| Compound | Space group | System | experimental value | Functional | Remark | Result |
|---|---|---|---|---|---|---|
| monoclinic Nb₂MnSe₄ | C2/m, #12 | AFM stacking of FM (110) layers | - | DFT-PBEsol | - | density of states within about 0.4 eV of the Fermi level 0.481 states/eV per atom; largest spin moment on one atom 3.631 μB; energy relative to the ferromagnetic start -34.62 meV per Mn atom |
| chalcopyrite MgSiP₂ | I-42d, #122 | - | - | MS-B86bl | - | hole mass (harmonic mean over directions) 0.392 m_e |
| dry ice (CO₂) | - | - | volume 14.82 Å³/atom (150 K, diffraction) | HSE06+D3 | doubtful: two programs disagree under rVV10 | volume 15.1 Å³ per atom |
| rhombohedral LaBr₃ | R-3, #148 | with the lattice vectors of YBr₃ | - | DFT (LDA) | - | elastic constant C13 4.36 GPa; elastic constant C33 16.54 GPa; elastic constant C44 4.50 GPa; Poisson's ratio (Hill average) 0.376 |
| tetragonal Cs₂InH₅ | P4/mmm, #123 | - | - | DFT-PBEsol | - | hole mass (harmonic mean over directions) 0.689 m_e; shear modulus (Hill average) 12.64 GPa; Young's modulus (Hill average) 30.42 GPa; elastic constant C11 34.51 GPa; elastic constant C12 0.29 GPa |
| rhombohedral Co₅PdNi₂ | R3m, #160 | at 5 GPa | - | DFT-PBEsol | - | change in volume -2.015 % |
| Rb3RhO4 | I4/mmm | -3% uniaxial strain along [100] | - | PBEsol+DMFT | - | largest instantaneous moment of a d shell 1.474 μB |
| orthorhombic BaCaAl₄Se₄Te₄ | C222, #21 | - | - | GW (G0W0@HSE06) | - | theoretical band gap 3.48 eV |
| HfTiAg10 | I4/mmm | -0.5% uniaxial strain along [001] | - | DFT (r2SCAN) | - | volume 17.5 Å³ per atom |
| triclinic SrCaPb₄O₁₀ | P1, #1 | - | - | r2SCAN0 | - | theoretical smallest direct gap 2.442 eV |
| CaSc2O4 | Fd-3m | - | CaSc2O4 (Pnma): volume 11.80 Å³/atom (diffraction) | DFT (LDA) | - | volume 12.8 Å³ per atom |
| rhombohedral Al₇P₂AsSb₄ | R3m, #160 | - | - | DFT (r2SCAN) | - | mean electron mass 0.17 electron masses |
| In7Pb5 | Pmm2 | +2.25% biaxial strain in the (001) plane | - | HISS | - | density of states within about 0.4 eV of the Fermi level 0.422 states/eV per atom; mean in-plane stress, positive in tension 0.642 GPa |
| TiVMoGa4 | I-4m2 | - | - | PET-OMAD-S (machine-learned potential) | - | lowest optical phonon at the zone centre (negative if imaginary) 89.89 cm⁻¹ |
| monoclinic Hg₂Sn₂S₃Te | Cm, #8 | - | - | OFR2 | - | reflectance at 589 nm 43.27 %; refractive index at 589 nm 3.609; extinction coefficient at 589 nm 2.050; refractive index at 193 nm 1.181; extinction coefficient at 193 nm 1.737 |
| monoclinic NiCu₆ | C2/m, #12 | [010] axis strained by +1.5%, remaining dimensions unchanged | - | HSE12 | - | theoretical band gap 0.00 eV |
| orthorhombic Ti₄MoGeSi₂ | Cmcm, #63 | - | - | HISS | doubtful: it includes the strain energy of another functional's geometry | energy relative to the Imm2 order -72.46 meV/atom |
| triclinic Cs₂H₂SSe | P-1, #2 | 100% unlike-species pairs, P-1 ordering | - | DFT-PBEsol | - | energy relative to the P1 order -1.022 meV/atom |
| orthorhombic FePtPd₃Ni₃ | Pmm2, #25 | - | - | vdW-DF-cx | - | density of states within about 0.2 eV of the Fermi level 1.270 states/eV per atom; spin polarisation near the Fermi level -49.16 %; largest spin moment on one atom 3.050 μB |
| tetragonal K₂SnBr₆ | I4/m, #87 | - | - | DFT-PBEsol | - | mean electron mass 0.43 electron masses |
| Ga3Se4 | R-3m | - | - | rev-vdW-DF2 | - | volume 21.7 Å³ per atom |
| tetragonal Ca₂MoO₄ | I4/mmm, #139 | - | - | DFT-PBEsol | - | energy of formation -2.58 eV per atom |
| Ni5LiP | P4/mmm | - | - | hybrid DFT (HSE06) | doubtful: the cells may be in different spin or electronic states, so their differences needn't come from the stated change | density of states within about 0.2 eV of the Fermi level 0.301 states/eV per atom; spin polarisation near the Fermi level -20.17 %; largest spin moment on one atom 0.934 μB |
| ScB2YN4 | Pmm2 | - | - | SOGGA | - | volume 10.1 Å³ per atom |